- Ta2O5 (No. 65), (100) plane strained biaxially by +2%, remaining dimensions unchanged: HSE06@PBE computed band gap 3.9 eV [experiment: unstrained Ta2O5 (phase not stated): band gap 4.2 eV (300 K)]
- ordered Zr0.5Ti0.5O2 (No. 119), uniaxial [110] strain of +1.2%: r²SCAN+rVV10 computed band gap 2.6 eV [experiment: unstrained Zr0.5Ti0.5O2 (alloy, Pbcn): band gap 3.65 eV (diffuse reflectance at room temperature)]
- In5Al3P7As (No. 8), (001) biaxial strain, ε = -1.5%: PBEsol longest distance from In to its first shell of neighbours 2.589 Å, strain normal to the (001) plane 1.625 %
- ordered In0.6Al0.4P (No. 119), (001) biaxial strain, ε = -1%: r²SCAN+D4 hole mass (harmonic mean over directions) 0.276 m_e
- B4P2AsSb (No. 25): GFN1-xTB (tight binding) bulk modulus 147 GPa
- WMnB8 (No. 10): MS2 (remark: doubtful: it includes the strain energy of another functional's geometry) formation energy -0.1 eV/atom
- Sr2BiNbO6 (Amm2): PBEsol electron effective mass 1.68 m_e
- SrHfS3 (No. 99): AM05 (remark: doubtful: it includes the strain energy of another functional's geometry) formation energy -1.6 eV/atom